Sr2Nb2O7 in Cmc2_1 by DFT-PBEsol → volume 13.7 Å³ per atom [measured: volume 13.58 Å³/atom (diffraction)]
Si2SeS3 in C2 by DFT-r2SCAN → volume 23.3 Å³ per atom
Ta2W2Mo in I4mm by DFT-PBEsol → volume 16.3 Å³ per atom
TaCo2B2 in I4/mmm, -1.5% biaxial strain in the (110) plane by DFT-PBEsol → volume 9.2 Å³ per atom